cubic Laves phase ZrCo₂ by r2SCAN => average volume per atom 13 Å3/atom; vs experiment: volume = 13.89 Å³/atom (diffraction)
Sr4Bi2O (I4/mmm) by AM05 => average volume per atom 31 Å3/atom
barium strontium copper antimonide Ba₃SrCu₄Sb₄ (#12) by HISS => average volume per atom 29 Å3/atom
Mg₂SiO₄ (magnesium orthosilicate) (#227), uniaxially strained by +3% along [111] by PBEsol => average volume per atom 10 Å3/atom; vs experiment: unstrained Mg2SiO4 (Fd-3m): volume = 9.36 Å³/atom (diffraction)
Zn₅SSe₄ (#160) by Stillinger-Weber (force field) => average volume per atom 22 Å3/atom
SrCaYAgSe₄ (#10) by HSE06 => average volume per atom 26 Å3/atom
zirconium titanium hafnium sulfide ZrTiHfS₆ (#8) by MACE-MPA-0+D3(BJ) (machine-learned potential) => average volume per atom 21 Å3/atom
indium aluminum arsenide In₃Al₂As₅ (#44) by r2SCAN => average volume per atom 26 Å3/atom
Zr-Pd-Zn compound Zr₃PdZn₂ (#99) by r2SCAN => average volume per atom 19 Å3/atom
Co-Pt-Cu-Ni compound Co₃Pt₆Cu₂Ni (#12) by HSE12 => average volume per atom 14 Å3/atom
Au-Cu compound Au₃Cu (#65) by PBEsol => average volume per atom 16 Å3/atom; vs experiment: Au3Cu (Pm-3m): volume = 15.58 Å³/atom (diffraction)
magnesium molybdenum arsenide Mg₃MoAs₄ (#31) by PET-OMAD-S (machine-learned potential) => average volume per atom 26 Å3/atom
Au3Zn2Al (Cmmm), at 7.5 GPa by r2SCAN+SOC => average volume per atom 15 Å3/atom
tantalum silicide Ta₃Si₄ (#139) by rVV10 => average volume per atom 16 Å3/atom
magnesium cadmium zinc sulfide Mg₂CdZn₃S₆ (#156) by LDA => average volume per atom 17 Å3/atom
3R-molybdenum ditelluride by LDA => average volume per atom 24 Å3/atom; vs experiment: MoTe2 (P63/mmc): volume = 24.96 Å³/atom (diffraction)
Ba₄SeTe₃ (#65) by CAM-B3LYP => average volume per atom 43 Å3/atom
SnPtS₂Te₂ (#156), (0001) plane strained biaxially by +2% by HSE06+D3(BJ) => average volume per atom 23 Å3/atom
Sr2LaFeRu2O9 (P-3m1) by r2SCAN => average volume per atom 12 Å3/atom
fluorite-type cobalt disilicide, (111) plane strained biaxially by +1% by r2SCAN => average volume per atom 13 Å3/atom; vs experiment: unstrained CoSi2 (Fm-3m): volume = 12.87 Å³/atom (diffraction)
Al4NP2As (Pmm2) by TM => average volume per atom 18 Å3/atom
NaHf2N3 (P-3m1), +1% biaxial strain in the (0001) plane by PBEsol => average volume per atom 13 Å3/atom
Pb₂Sn₂S₃Se (#166) by LDA => average volume per atom 24 Å3/atom
Ti₂Nb₂SeS (#74) by BEEF-vdW => average volume per atom 19 Å3/atom
MoCo (P4/mmm) by TPSS => average volume per atom 13 Å3/atom
Ca-Rh-Zn compound Ca₂RhZn₃ (#166) by PET-MAD-S 1.6 (machine-learned potential) => average volume per atom 19 Å3/atom
indium gallium aluminum arsenide InGa₂AlAs₄ (#121) by OFR2 => average volume per atom 24 Å3/atom
PbCdSnS3 (P3m1), +0.75% biaxial strain in the (0001) plane by MS2 => average volume per atom 24 Å3/atom
Zn-Au-Al compound ZnAu₂Al (#123) by PET-OMat-S (machine-learned potential) (remark: doubtful: it relaxed to a cell whose proportions differ from the given one's by over 8%) => average volume per atom 16 Å3/atom
AlB2-type molybdenum diboride by PBEsol => average volume per atom 9 Å3/atom; vs experiment: volume = 8.14 Å³/atom (diffraction)
titanium niobium tantalum carbide TiNbTa₄C₆ (#12) by HSE06 => average volume per atom 11 Å3/atom
magnesium mercury zinc sulfide Mg₃Hg₂ZnS₆ (#156) by HISS+SOC => average volume per atom 23 Å3/atom